{"formula": "bismuth zinc oxyborate", "sg": "Pba2, #32", "xc": "AM05", "calculated Eg [eV]": 2.54, "measured": "Bi2ZnB2O7 (phase not stated): band gap 3.03 eV"}
{"formula": "bismuth germanate", "sg": "I-43d, #220", "case": "based on the r2SCAN crystal structure", "xc": "r²SCANh", "calculated Eg [eV]": 4.91, "measured": "band gap 4.1 eV (eulytite, 298 K, approximate value)"}
{"formula": "K2PdSe10", "sg": "Pbam, #55", "xc": "RPBE", "remark": "it relaxed far from the starting structure", "calculated Eg [eV]": 1.27}
{"formula": "tetragonal bismuth oxide iodide", "sg": "P4/nmm, #129", "case": "geometry optimized at the r²SCAN+rVV10 level", "xc": "DD-r²SCANH with spin-orbit coupling", "calculated Eg [eV]": 2.21, "measured": "band gap 1.76 eV (indirect)"}
{"formula": "pyrite-type manganese diselenide", "xc": "revPBE+D3", "remark": "D3 may have made this false", "calculated Eg [eV]": 0.00}
{"formula": "calcium magnesium silicide", "sg": "Pnma, #62", "xc": "r²SCANh", "calculated Eg [eV]": 0.48, "measured": "band gap 0.26 eV (photoemission)"}
{"formula": "Re4Si7", "sg": "Cm, #8", "xc": "PBE+D3", "calculated Eg [eV]": 0.00, "measured": "ReSi1.75 (alloy, triclinic, P1): band gap 0.15 eV (298 K, indirect, optical measurements)"}
{"formula": "AgPd(IO3)3", "sg": "P-1, #2", "case": "based on the r2SCAN crystal structure", "xc": "G₀W₀@r²SCAN", "calculated Eg [eV]": 3.49}